Computed values

## HfSiO4 [Cmmm], -3% biaxial strain in the (001) plane, other dimensions held
PBE results
lowest optical phonon frequency at Γ (imaginary shown as negative): 82.00 cm⁻¹

## Sr4Bi3 [I-43d]
LAK results
remark: doubtful
D(E) averaged from about 0.4 eV below to about 0.4 eV above E_F: 0.552 states/eV per atom

## tetragonal Sr2TiNbO6 [P4/mmm]
r2SCAN results
atomic volume: 13 Å^3/atom

## monoclinic PtPdNi2Si4 [Pm], (100) in-plane biaxial strain of +2%, no out-of-plane cell relaxation
SCAN results
D(E) averaged from about 0.2 eV below to about 0.2 eV above E_F: 0.282 states/eV per atom

## alpha-cristobalite SiO2 [P41212], +2% (110) biaxial strain
PBEsol results
computed minimum direct band gap: 6.105 eV
experiment: unstrained SiO2 (P42/mnm): optical gap = 8.75 eV (single crystal, 290 K, optical absorption threshold)

## FeO [Fm-3m], +4.5% uniaxial strain along [111]
LDA results
D(E) averaged from about 0.2 eV below to about 0.2 eV above E_F: 0.873 states/eV per atom
average electron speed at the Fermi level: 2.683 10⁵ m/s
spin polarisation near the Fermi level: -59.88 %
highest spin magnetic moment among all atomic sites: 3.480 μB
experiment: FeO (Fm-3m): ordered moment = 4.03 μB (for Fe, for the composition Fe₀.₉₉O, at 8 K, by neutron diffraction, on a powder)

## monoclinic Ba2LaNbO6 [C2/m], (010) in-plane biaxial strain of +1.5%, no out-of-plane cell relaxation
PBEsol results
remark: doubtful: the k-points may have missed a band edge, or a crossing of bands
hole eff. mass (directional harmonic avg.): 3.269 m_e

## TaV2MoSe6 [R3], +2.25% biaxial strain in the (0001) plane
PBEsol results
remark: doubtful: the smearing may have much effect on the result
net spin moment: 0.3 μB per atom